Simulation summary

Formula	measured	Functional	Atomic volume [Å^3/atom]
thortveitite-type indium germanate	volume 12.73 Å³/atom (300 K, diffraction)	GAM	13.6